Calculated properties

compound & space group & theory & remark & result & observed \\
\hline
Hf2MoAu & Fm-3m & MACE-MPA-0 (machine-learned potential) & - & G$_{VRH}$ 72.17 GPa; E$_{Hill}$ 190.3 GPa; second-order elastic constant C$_{11}$ 232.4 GPa; second-order elastic constant C$_{12}$ 146.0 GPa; second-order elastic constant C$_{44}$ 101.8 GPa; Poisson's ratio (Voigt–Reuss–Hill average) 0.319 & - \\
monoclinic BiSbTe$_{3}$ & Cm & PET-OMAD-S+D3(BJ) (machine-learned potential) & - & G$_{VRH}$ 14.67 GPa; E$_{Hill}$ 39.00 GPa; Γ-point frequency of the computational cell's topmost phonon branch 158.4 cm-1; energy relative to the composition-weighted average of Bi$_{2}$Te$_{3}$ and Sb$_{2}$Te$_{3}$ in their R3m forms -0.242 meV per atom; Poisson's ratio (Voigt–Reuss–Hill average) 0.329 & - \\
tetragonal Zr$_{2}$NbIn & P4/mmm & MACE-MPA-0 (machine-learned potential) & - & G$_{VRH}$ 38.50 GPa; E$_{Hill}$ 102.5 GPa; second-order elastic constant C$_{11}$ 133.3 GPa; second-order elastic constant C$_{12}$ 98.93 GPa; second-order elastic constant C$_{13}$ 78.20 GPa; second-order elastic constant C$_{33}$ 135.0 GPa & - \\
monoclinic InAl$_{3}$N$_{2}$As$_{2}$ & Cm & MACE-MPA-0 (machine-learned potential) & doubtful: it relaxed to a cell whose proportions differ from the given one's by over 8% & G$_{VRH}$ 20.47 GPa; E$_{Hill}$ 57.53 GPa; Poisson's ratio (Voigt–Reuss–Hill average) 0.405; Vickers hardness (empirical model) 3.091 GPa; polycrystalline P-wave velocity 5.280 km/s; v$_{t}$ (polycrystal) 2.107 km/s & - \\
cubic RhAsTe & P2$_{1}$3 & PET-OMAD-S (machine-learned potential) & - & G$_{VRH}$ 65.88 GPa; E$_{Hill}$ 167.6 GPa; second-order elastic constant C$_{11}$ 235.2 GPa; second-order elastic constant C$_{12}$ 66.32 GPa; second-order elastic constant C$_{44}$ 55.77 GPa; Poisson's ratio (Voigt–Reuss–Hill average) 0.272 & - \\
tetragonal InP & P4$_{2}$/mnm & PET-OMAD-S (machine-learned potential) & - & G$_{VRH}$ 20.98 GPa; E$_{Hill}$ 56.33 GPa; second-order elastic constant C$_{11}$ 74.91 GPa; second-order elastic constant C$_{12}$ 51.42 GPa; second-order elastic constant C$_{13}$ 43.89 GPa; second-order elastic constant C$_{33}$ 113.1 GPa & InP (F-43m): shear modulus 34 GPa; InP (zincblende, F-43m): Young's modulus 92 GPa (single crystal, 300 K, any direction within (111) plane, derived from measured elastic constants, ultrasound velocity) \\
trigonal AlPSiS & P3m1 & PET-MAD-S 1.6+D3(BJ) (machine-learned potential) & - & G$_{VRH}$ 22.60 GPa; E$_{Hill}$ 56.23 GPa; second-order elastic constant C$_{11}$ 148.4 GPa; second-order elastic constant C$_{12}$ 37.96 GPa; second-order elastic constant C$_{13}$ 16.09 GPa; second-order elastic constant C$_{33}$ 22.64 GPa & - \\
trigonal HfNb$_{3}$Ga$_{2}$N$_{2}$ & P3m1 & SevenNet-0 (machine-learned potential) & - & G$_{VRH}$ 44.15 GPa; E$_{Hill}$ 121.7 GPa; second-order elastic constant C$_{11}$ 209.1 GPa; second-order elastic constant C$_{12}$ 126.8 GPa; second-order elastic constant C$_{13}$ 149.4 GPa; second-order elastic constant C$_{33}$ 237.7 GPa & - \\
rhombohedral Rb$_{2}$K$_{2}$BeAsP & R3m & PET-OMAD-S (machine-learned potential) & - & G$_{VRH}$ 5.77 GPa; E$_{Hill}$ 15.52 GPa; Γ-point frequency of the computational cell's topmost phonon branch 822.5 cm-1; energy relative to the composition-weighted average of Rb$_{2}$K$_{2}$BeAs$_{2}$ and Rb$_{2}$K$_{2}$BeP$_{2}$ in their R$\bar{3}$m forms -0.002 meV per atom; Poisson's ratio (Voigt–Reuss–Hill average) 0.343; polycrystalline P-wave velocity 3.107 km/s & - \\
trigonal YAgTe$_{2}$ & P$\bar{3}$m1 & LDA & - & G$_{VRH}$ 26.15 GPa; E$_{Hill}$ 69.12 GPa; second-order elastic constant C$_{11}$ 95.65 GPa; second-order elastic constant C$_{12}$ 45.58 GPa; second-order elastic constant C$_{13}$ 48.86 GPa; second-order elastic constant C$_{33}$ 105.2 GPa & - \\
Mg2LaTaO6 & P21/c & MACE-MPA-0+D3(BJ) (machine-learned potential) & - & G$_{VRH}$ 71.13 GPa; E$_{Hill}$ 184.0 GPa; Poisson's ratio (Voigt–Reuss–Hill average) 0.293; polycrystalline P-wave velocity 6.252 km/s; v$_{t}$ (polycrystal) 3.382 km/s; Debye characteristic temperature from elastic data 485.5 K & - \\
tetragonal W$_{4}$Ag & I4/mmm & MACE-MPA-0 (machine-learned potential) & - & G$_{VRH}$ 79.65 GPa; E$_{Hill}$ 213.4 GPa; second-order elastic constant C$_{11}$ 310.5 GPa; second-order elastic constant C$_{12}$ 203.1 GPa; second-order elastic constant C$_{13}$ 169.8 GPa; second-order elastic constant C$_{33}$ 295.2 GPa & - \\
hexagonal BaNi$_{3}$Li$_{2}$ & P6/mmm & MACE-MPA-0 (machine-learned potential) & - & G$_{VRH}$ 22.59 GPa; E$_{Hill}$ 59.88 GPa; second-order elastic constant C$_{11}$ 98.28 GPa; second-order elastic constant C$_{12}$ 51.52 GPa; second-order elastic constant C$_{13}$ 28.06 GPa; second-order elastic constant C$_{33}$ 104.3 GPa & - \\
trigonal Cu$_{3}$PtNi$_{2}$ & P3m1 & PET-OMat-S (machine-learned potential) & - & G$_{VRH}$ 70.11 GPa; E$_{Hill}$ 185.7 GPa; second-order elastic constant C$_{11}$ 304.3 GPa; second-order elastic constant C$_{12}$ 122.8 GPa; second-order elastic constant C$_{13}$ 111.9 GPa; second-order elastic constant C$_{33}$ 285.8 GPa & - \\
cubic MgTiPtPd & F$\bar{4}$3m & PET-OMat-S (machine-learned potential) & - & G$_{VRH}$ 33.48 GPa; E$_{Hill}$ 92.93 GPa; second-order elastic constant C$_{11}$ 152.8 GPa; second-order elastic constant C$_{12}$ 131.0 GPa; second-order elastic constant C$_{44}$ 67.62 GPa; Poisson's ratio (Voigt–Reuss–Hill average) 0.388 & - \\
hexagonal TiZnAl & P$\bar{6}$m2 & SevenNet-l3i5 (machine-learned potential) & - & G$_{VRH}$ 40.00 GPa; E$_{Hill}$ 108.6 GPa; second-order elastic constant C$_{11}$ 195.1 GPa; second-order elastic constant C$_{12}$ 138.2 GPa; second-order elastic constant C$_{13}$ 89.79 GPa; second-order elastic constant C$_{33}$ 149.7 GPa & - \\
KIF6 & R-3 & SevenNet-0 (machine-learned potential) & doubtful & G$_{VRH}$ 3.65 GPa; E$_{Hill}$ 10.17 GPa; second-order elastic constant C$_{11}$ 19.10 GPa; second-order elastic constant C$_{12}$ 17.47 GPa; second-order elastic constant C$_{13}$ 8.04 GPa; second-order elastic constant C$_{33}$ 36.50 GPa & - \\
rhombohedral SrCaAsBr & R3m & PET-MAD-S 1.6+D3(BJ) (machine-learned potential) & - & G$_{VRH}$ 20.75 GPa; E$_{Hill}$ 51.43 GPa; second-order elastic constant C$_{11}$ 67.24 GPa; second-order elastic constant C$_{12}$ 21.48 GPa; second-order elastic constant C$_{13}$ 19.06 GPa; second-order elastic constant C$_{33}$ 47.24 GPa & - \\
monoclinic Cs$_{2}$Te$_{5}$ & C2/m & PBEsol & - & G$_{VRH}$ 8.83 GPa; E$_{Hill}$ 22.75 GPa; Poisson's ratio (Voigt–Reuss–Hill average) 0.288; polycrystalline P-wave velocity 2.360 km/s; v$_{t}$ (polycrystal) 1.288 km/s & - \\
monoclinic BaSr$_{3}$Zn$_{4}$O$_{8}$ & Pm & rigid-ion Morse (force field) & - & G$_{VRH}$ 39.08 GPa; E$_{Hill}$ 102.8 GPa; Γ-point frequency of the computational cell's topmost phonon branch 764.1 cm-1; energy relative to the composition-weighted average of SrZnO$_{2}$ and BaZnO$_{2}$ in their Pnma forms 5.400 meV per atom; Poisson's ratio (Voigt–Reuss–Hill average) 0.315; polycrystalline P-wave velocity 5.029 km/s & - \\
orthorhombic Mg$_{2}$GeO$_{4}$ & Imma & rigid-ion Morse (force field) & - & G$_{VRH}$ 70.61 GPa; E$_{Hill}$ 184.9 GPa; ΔE relative to Fd$\bar{3}$m 71.99 meV per atom; Poisson's ratio (Voigt–Reuss–Hill average) 0.309; polycrystalline P-wave velocity 7.824 km/s; v$_{t}$ (polycrystal) 4.110 km/s & Mg2GeO4 (Pnma): longitudinal speed of sound 7.4 km/s (polycrystal, 98.3% dense, 293 K, ultrasonic), transverse speed of sound 4.22 km/s (polycrystal, 98.3% dense, 293 K, ultrasonic); Mg2GeO4 (spinel, Fd-3m): shear modulus 110 GPa (single crystal, 298 K) \\
trigonal SrCaCu$_{2}$As$_{2}$ & P$\bar{3}$m1 & r²SCAN & - & G$_{VRH}$ 47.80 GPa; E$_{Hill}$ 116.0 GPa; second-order elastic constant C$_{11}$ 165.4 GPa; second-order elastic constant C$_{12}$ 41.71 GPa; second-order elastic constant C$_{13}$ 31.28 GPa; second-order elastic constant C$_{33}$ 92.99 GPa & - \\
tetragonal In$_{2}$GaAl$_{2}$As$_{5}$ & I$\bar{4}$m2 & PET-OMAD-S (machine-learned potential) & - & G$_{VRH}$ 29.61 GPa; E$_{Hill}$ 76.36 GPa; second-order elastic constant C$_{11}$ 107.5 GPa; second-order elastic constant C$_{12}$ 26.64 GPa; second-order elastic constant C$_{13}$ 47.44 GPa; second-order elastic constant C$_{33}$ 86.60 GPa & - \\
cubic InB$_{3}$N$_{4}$ & P$\bar{4}$3m & PET-OMAD-S (machine-learned potential) & - & G$_{VRH}$ 156.6 GPa; E$_{Hill}$ 393.5 GPa; second-order elastic constant C$_{11}$ 439.9 GPa; second-order elastic constant C$_{12}$ 184.7 GPa; second-order elastic constant C$_{44}$ 179.5 GPa; Poisson's ratio (Voigt–Reuss–Hill average) 0.257 & - \\
tetragonal ZrTiSi & P4/nmm & PET-OMat-S (machine-learned potential) & - & G$_{VRH}$ 54.89 GPa; E$_{Hill}$ 143.3 GPa; second-order elastic constant C$_{11}$ 156.6 GPa; second-order elastic constant C$_{12}$ 118.8 GPa; second-order elastic constant C$_{13}$ 78.13 GPa; second-order elastic constant C$_{33}$ 248.1 GPa & - \\
tetragonal Ti$_{8}$Ni$_{2}$AgPd & I4/mmm & MACE-MPA-0 (machine-learned potential) & - & G$_{VRH}$ 49.78 GPa; E$_{Hill}$ 133.5 GPa; Γ-point frequency of the computational cell's topmost phonon branch 299.4 cm-1; energy relative to the composition-weighted average of Ti$_{4}$NiPd and Ti$_{4}$NiAg in their P4/mmm forms 6.482 meV per atom; Poisson's ratio (Voigt–Reuss–Hill average) 0.341; polycrystalline P-wave velocity 5.711 km/s & - \\
trigonal HgZn$_{3}$Se$_{3}$Te & P3m1 & PBEsol & - & G$_{VRH}$ 22.04 GPa; E$_{Hill}$ 58.42 GPa; second-order elastic constant C$_{11}$ 84.51 GPa; second-order elastic constant C$_{12}$ 42.41 GPa; second-order elastic constant C$_{13}$ 35.31 GPa; second-order elastic constant C$_{33}$ 108.0 GPa & - \\
rhombohedral MgZn$_{3}$STe$_{3}$ & R3m & PET-MAD-S 1.6 (machine-learned potential) & - & G$_{VRH}$ 21.38 GPa; E$_{Hill}$ 55.88 GPa; second-order elastic constant C$_{11}$ 80.08 GPa; second-order elastic constant C$_{12}$ 31.95 GPa; second-order elastic constant C$_{13}$ 29.37 GPa; second-order elastic constant C$_{33}$ 93.67 GPa & - \\
hexagonal CsCdSb & P6$_{3}$/mmc & PET-OMAD-S+D3(BJ) (machine-learned potential) & - & G$_{VRH}$ 17.19 GPa; E$_{Hill}$ 42.28 GPa; second-order elastic constant C$_{11}$ 73.27 GPa; second-order elastic constant C$_{12}$ 28.05 GPa; second-order elastic constant C$_{13}$ 10.10 GPa; second-order elastic constant C$_{33}$ 27.28 GPa & - \\
hexagonal SrRh$_{3}$Ga$_{2}$ & P6/mmm & PET-OMat-S (machine-learned potential) & - & G$_{VRH}$ 58.17 GPa; E$_{Hill}$ 149.6 GPa; second-order elastic constant C$_{11}$ 170.4 GPa; second-order elastic constant C$_{12}$ 67.71 GPa; second-order elastic constant C$_{13}$ 89.06 GPa; second-order elastic constant C$_{33}$ 238.6 GPa & - \\
orthorhombic Ta$_{5}$Ru & Cmmm & PET-OMat-S (machine-learned potential) & - & G$_{VRH}$ 59.95 GPa; E$_{Hill}$ 164.2 GPa; Poisson's ratio (Voigt–Reuss–Hill average) 0.369; polycrystalline P-wave velocity 4.250 km/s; v$_{t}$ (polycrystal) 1.936 km/s; Debye characteristic temperature from elastic data 250.7 K & - \\
orthorhombic ordered ZnSe$_{0.5}$Te$_{0.5}$ & Pmn2$_{1}$ & Stillinger-Weber (force field) & - & G$_{VRH}$ 31.04 GPa; E$_{Hill}$ 81.60 GPa; Poisson's ratio (Voigt–Reuss–Hill average) 0.315; polycrystalline P-wave velocity 4.577 km/s; v$_{t}$ (polycrystal) 2.381 km/s; Debye characteristic temperature from elastic data 269.2 K & - \\